{"formula": "Cs2HgGeBr6", "sg": "P4/mmm, tetragonal", "case": "(001) biaxial strain, ε = -3%", "xc": "PBEsol", "mean atomic volume [Å³ per atom]": 32}
{"formula": "ordered AgGa0.5Al0.5O2", "sg": "Pc, monoclinic", "xc": "PBEsol", "mean atomic volume [Å³ per atom]": 13}
{"formula": "CoPdNi2Si8", "sg": "Cm, monoclinic", "case": "(001) biaxial strain, ε = +1.6%", "xc": "PBEsol", "mean atomic volume [Å³ per atom]": 14}
{"formula": "ScAl3C3", "sg": "P6_3/mmc, hexagonal", "case": "(0001) biaxial strain, ε = +1.5%", "xc": "r2SCAN", "mean atomic volume [Å³ per atom]": 12, "measured": "unstrained ScAl3C3 (P63/mmc): volume 11.68 Å³/atom (diffraction)"}